DFT results

- WC-type NbN: PET-OMat-S (machine-learned potential) volume per atom 11 Å3/atom [experiment: volume 10.44 Å³/atom (diffraction)]
- trigonal Hg2AsI in P3m1: DFT (PBE) volume per atom 37 Å3/atom